| crystal | symmetry | system | experiment | method | calculated smallest direct gap [eV] |
|---|---|---|---|---|---|
| MgZn3Se4 | P-4m2 | - | - | PBEsol0 | 3.139 |
| SnS | Cmc2<sub>1</sub>, #36 | at 4 GPa | SnS (alpha-SnS, orthorhombic Pnma) at ambient pressure: smallest direct gap 1.39 eV (single crystal, 27 K, spectroscopic ellipsometry) | TASK | 1.405 |
| ordered Mg<sub>0.5</sub>Zn<sub>0.5</sub>S | P-4m2, #115 | +2% biaxial strain in the (001) plane, other dimensions held | - | PBEsol+D3(BJ) | 2.308 |
| AlN | R3m, #160 | - | AlN (F-43m): smallest direct gap 5.93 eV (film, spectroscopic ellipsometry) | HSE | 5.596 |